First-principles data

Q: What does PBE give for TiPdGe [P4/nmm, tetragonal]?
A: The volume is 16.3 Å^3/atom.
In the lab, TiPdGe (P-62m) shows a volume of 15.52 Å³/atom (293 K, diffraction).

Task: estimate the PBE result for PbLi8GeO8 [Amm2, orthorhombic].
Answer: volume 10.6 Å^3/atom

Task: estimate the rigid-ion Morse (force field) result for ordered Zr0.5Ti0.5SiO4 [P321, trigonal] (P321 ordering, 0% unlike pairs).
Answer: volume 20.1 Å^3/atom

Task: estimate the PET-OMat-S (machine-learned potential) result for Fe2CdSr3O6 [C2/m, monoclinic].
Answer: volume 14.9 Å^3/atom

Task: estimate the PET-MAD-S 1.6 (machine-learned potential) result for ordered Sn0.25Si0.75 [Fmm2, orthorhombic].
Answer: volume 24.8 Å^3/atom

Q: What does LDA give for thortveitite-type Cd2As2O7?
A: The volume is 13.4 Å^3/atom.
In experiments on Cd2As2O7 (C2/m), the volume is 13.55 Å³/atom (293 K, diffraction).

Q: What does PBEsol give for Zn2EuGe2 [P4/nmm, tetragonal] ((110) plane strained biaxially by +3%)?
A: The volume is 19.6 Å^3/atom.

Task: estimate the r2SCAN result for CuAu-I-type GaSb0.5As0.5.
Answer: volume 25.7 Å^3/atom

Q: What does PBE+D3(BJ) give for ordered MoSe1.25Te0.75 [P3m1, trigonal]?
A: The volume is 21.2 Å^3/atom.

Q: What does PET-OMat-S (machine-learned potential) give for ThCr2Si2-type Co2LaSi2?
A: The volume is 16.1 Å^3/atom.
Measurements on Co2LaSi2 (I4/mmm) find a volume of 16.27 Å³/atom (diffraction).

Q: What does PBEsol give for ordered Ni2Si0.5Ge0.5 [P-6m2, hexagonal]?
A: The volume is 11.0 Å^3/atom.

Task: estimate the LDA result for BN [P-6m2] (-1.5% uniaxial strain along [11-20]).
Answer: volume 8.6 Å^3/atom
Experimentally, unstrained BN (F-43m) has a volume of 5.91 Å³/atom (diffraction).

Q: What does PBEsol give for Sn2PbSi5 [Cmm2] (-2% biaxial strain in the (001) plane)?
A: The volume is 24.8 Å^3/atom.

Q: What does LDA give for Cd4CsAs3 [P4/mmm, tetragonal]?
A: The volume is 25.7 Å^3/atom.
In experiments on Cd4CsAs3 (P4/mmm), the volume is 27.29 Å³/atom (200 K, diffraction).

Task: estimate the LDA result for Al7Li [P-6m2, hexagonal].
Answer: volume 15.8 Å^3/atom

Q: What does GFN1-xTB (tight binding) give for CuAu-ordered Ga0.5In0.5P [P-4m2, tetragonal]?
A: The volume is 24.1 Å^3/atom.